[PBEsol] full-Heusler Co2MnGa, -0.8% uniaxial strain along [110]: net magnetic moment = 1.02 μB per atom [lab value: unstrained Co2MnGa (L21 full Heusler (Cu2MnAl type), Fm-3m): saturation moment per atom = 1.012 μB (magnetometry)]
[r²SCAN+D3(BJ)-ATM] V5Ge (Cmmm), at 5 GPa: density of states within about 0.2 eV of the Fermi level = 0.794 states/eV per atom
[r2SCAN] orthorhombic MoZn3 (Pmm2), on the lattice of MoPd3: density of states within about 0.2 eV of the Fermi level = 0.350 states/eV per atom, mean Fermi velocity = 4.336 10⁵ m/s, Drude plasma energy (mean over directions) = 3.750 eV, resistivity times mean free path, ρλ (mean over directions) = 17.93 10⁻¹⁶ Ω m²
[SOGGA] orthorhombic CoCuPt8 (Cmmm): density of states within about 0.2 eV of the Fermi level = 1.649 states/eV per atom, spin polarisation near the Fermi level = -19.87 %, largest spin moment on one atom = 1.955 μB
[MEAM (force field)] orthorhombic MnCoNi4 (Pmm2), at 10 GPa: volume = 10.7 Å³ per atom
[QSGW] tetragonal NaBaSeF (P4/nmm): computed smallest direct gap = 5.272 eV
[PET-MAD-S 1.6 (machine-learned potential)] hexagonal diamond Si (P6_3/mmc), +1% uniaxial strain along [0001]: lowest optical phonon at the zone centre (negative if imaginary) = 122.5 cm⁻¹, mean lattice thermal conductivity at 300 K = 130.1 W/(m K), lattice thermal conductivity across the c axis at 300 K = 129.9 W/(m K), lattice thermal conductivity along the c axis at 300 K = 130.3 W/(m K), mean lattice thermal conductivity at 300 K with a single isotope of each element = 139.9 W/(m K) [lab value: unstrained Si (Fd-3m): thermal conductivity = 149 W/(m K) (from heat flux at 100 K/cm gradient), thermal conductivity = 150 W/(m K) (bulk), thermal conductivity = 145 W/(m K)]
[HSE06] PdAl (Pmmn), on the lattice of NiAl (remark: without LO-TO splitting): highest zone-center phonon frequency = 434 cm⁻¹